DFT results

Q: What does r2SCAN give for monoclinic InGa3P3As in Cm, no. 8 (remark: doubtful: it includes the strain energy of another functional's geometry)?
A: The formation energy is -0.44 eV/atom.

Q: What does PET-OMat-S (machine-learned potential) give for trigonal MgSiP2 (magnesium silicon phosphide) in P3m1, no. 156?
A: The volume is 21.6 Å³/atom.
When MgSiP2 (I-42d) is measured, the volume is 20.65 Å³/atom (diffraction).

Q: What does PET-MAD-S 1.6 (machine-learned potential) give for rutile TiO2 in P42/mnm (-1.5% biaxial strain in the (001) plane)?
A: The energy relative to the unstrained cell is 5.443 meV/atom and the mean in-plane stress, positive in tension is -5.737 GPa.

Q: What does AM05 give for cubic NiAg3 in Pm-3m, no. 221?
A: The volume is 15.0 Å³/atom.

Task: estimate the SevenNet-0 (machine-learned potential) result for antiperovskite Na3OI ((001)-plane biaxial strain: +2.4%).
Answer: volume 21.8 Å³/atom

Q: What does vdW-DF-cx give for tetragonal HfCoPt6 in P4/mmm, no. 123 (remark: doubtful: it includes the strain energy of another functional's geometry)?
A: The formation energy is -0.56 eV/atom.

Task: estimate the PET-MAD-S 1.6 (machine-learned potential) result for tetragonal Cd6STe5 in P-4m2, no. 115.
Answer: elastic constant C44 19.03 GPa, Poisson's ratio (Hill average) 0.350, longitudinal speed of sound in a polycrystal 3.243 km/s, transverse speed of sound in a polycrystal 1.556 km/s and elastic Debye temperature 161.8 K

Q: What does PBE give for CdCoTe2 in P-4m2?
A: The largest spin moment on one atom is 1.908 μB and the hole mass (harmonic mean over directions) is 0.635 m_e.

Q: What does SCAN give for cubic CdH2 in Fm-3m, no. 225?
A: The computed band gap is 0.00 eV.

Q: What does PBE give for tetragonal Co2HfPt2 in I4/mmm, no. 139?
A: The volume is 15.8 Å³/atom.

Q: What does PBE give for monoclinic CoNiSi4 in C2/m, no. 12?
A: The formation energy is -0.45 eV/atom.

Task: estimate the r2SCAN result for WMoIrCoCu4 in Amm2 (-0.5% biaxial strain in the (001) plane).
Answer: longest distance from Mo to its first shell of neighbours 2.749 Å and strain normal to the (001) plane 0.641 %

Q: What does PET-OMat-S (machine-learned potential) give for Na6LiAgS4 in C2/m (remark: without LO-TO splitting)?
A: The highest zone-center phonon is 500 cm-1.

Q: What does LDA give for cubic ordered Sn0.25Si0.75C in P-43m, no. 215?
A: The formation energy is 0.10 eV/atom.

Task: estimate the PET-OMat-S (machine-learned potential) result for rhombohedral CdMg4S4Te in R3m, no. 160.
Answer: shear modulus (Hill average) 16.14 GPa, Young's modulus (Hill average) 43.52 GPa, elastic constant C11 68.69 GPa, elastic constant C12 36.50 GPa, elastic constant C13 34.95 GPa and elastic constant C33 79.89 GPa

Task: estimate the PBE result for zinc-blende ZnS.
Answer: static dielectric constant 9.4
As measured, it has a static permittivity of 8.9 (300 K, oscillator fit to infrared reflectivity).

Task: estimate the PBE+D3(BJ) result for orthorhombic ScHS2 in Cmc21, no. 36 ((010)-plane biaxial strain: +1.5%).
Answer: computed band gap 1.18 eV

Task: estimate the MACE-MPA-0 (machine-learned potential) result for monoclinic GeTi2O6 in C2, no. 5.
Answer: lowest optical phonon at the zone centre (negative if imaginary) 74.46 cm⁻¹

Task: estimate the PBE0 result for tetragonal KCuTiN2 in P-4m2, no. 115 ((001) plane strained biaxially by +1%, remaining dimensions unchanged).
Answer: computed band gap 2.69 eV

Task: estimate the PBE result for orthorhombic Ba2SnTiO6 in Amm2, no. 38 ((001)-plane biaxial strain: +1%).
Answer: computed smallest direct gap 2.562 eV

Task: estimate the MACE-MPA-0 (machine-learned potential) result for rhombohedral MgZnGe2O6 in R3, no. 146 ((0001)-plane biaxial strain: +1%).
Answer: volume 10.4 Å³/atom

Task: estimate the PW91 result for InGa3P3Sb in Pmm2.
Answer: density of states within about 0.2 eV of the Fermi level 0.019 states/eV per atom

Q: What does SevenNet-0 (machine-learned potential) give for rhombohedral Na2Hf3Cl8 in R-3m, no. 166?
A: The shear modulus (Hill average) is 16.36 GPa, the Young's modulus (Hill average) is 43.13 GPa, the elastic constant C11 is 80.23 GPa, the elastic constant C12 is 40.05 GPa, the elastic constant C13 is 20.78 GPa and the elastic constant C33 is 50.29 GPa.

Task: estimate the PBE result for orthorhombic IrCo4Al7 in Pmmm, no. 47 ((001) plane strained biaxially by +1%, remaining dimensions unchanged).
Answer: mean distance to the nearest neighbour 2.439 Å, shortest distance from Co to its first shell of neighbours 2.406 Å and longest distance from Co to its first shell of neighbours 2.767 Å